[DFT-PBEsol] C40 CrSi2 (P6222), at 4.5 GPa: calculated E_g^dir = 0.549 eV [expt.: CrSi2 (P6222) at ambient pressure: smallest direct gap = 0.67 eV (optical absorption)]
[PBE0] wurtzite GeSi (P6₃mc), +1.6% biaxial strain in the (10-10) plane: calculated E_g^dir = 1.674 eV
[PBE0@PBE] GeO₆SnZr₂ (P4/mmm), at 4 GPa: calculated E_g^dir = 3.467 eV
[HSE06@PBE] hexagonal GaN: calculated E_g^dir = 3.198 eV [expt.: band gap = 3.4 eV (hexagonal)]
[HSE06@PBE] HfO₆SiSn (P2), at 3 GPa: calculated E_g^dir = 5.339 eV
[HSE06@PBE] gallium aluminum phosphide GaAl₅P₆ (Cm), -0.8% uniaxial strain along [010]: calculated E_g^dir = 2.470 eV
[HSEsol] thortveitite-type O₇Sc₂Si₂: calculated E_g^dir = 6.436 eV
[RPBE+D3] rock-salt CsCl (Fm-3m): calculated E_g^dir = 5.394 eV [expt.: CsCl (CsCl type, Pm-3m): band gap = 8.3 eV (mostly low-temperature values)]
[rSCAN] MoS₂Se₂W (P6̄m2): calculated E_g^dir = 0.754 eV [expt.: MoS2Se2W (alloy, P63/mmc): optical gap = 1.74 eV (nanostructure, UV-Vis absorbance)]
[GW (G0W0 from PBE)] half-Heusler ZrNiSn (F-43m), +2% biaxial strain in the (001) plane: calculated E_g^dir = 1.540 eV [expt.: unstrained ZrNiSn (half-Heusler, F-43m): smallest direct gap = 1.0 eV (single crystal, optical reflectivity with Kramers-Kronig analysis)]
[GLLB-SC] Ca3SbN (Pm-3m), +2% uniaxial strain along [110], other dimensions held: calculated E_g^dir = 1.621 eV
[DFT (LDA)] tetragonal HfO₂: calculated E_g^dir = 4.605 eV [expt.: HfO2 (monoclinic, P21/c): smallest direct gap = 5.61 eV (powder, 300 K, diffuse reflectance)]
[DFT-r2SCAN] Li3N (P6/mmm), -0.5% biaxial strain in the (0001) plane: calculated E_g^dir = 1.748 eV
[GW (G0W0 from PBE)] NaBiS2 (R-3m): calculated E_g^dir = 2.287 eV [expt.: NaBiS2 (alloy, Fm-3m): band gap = 1.4 eV (nanostructure, optical absorption)]
[r²SCAN0] BLiSe₂ (P3m1): calculated E_g^dir = 1.701 eV
[HSE06@PBE] BiAlSe3 (R3c): calculated E_g^dir = 1.781 eV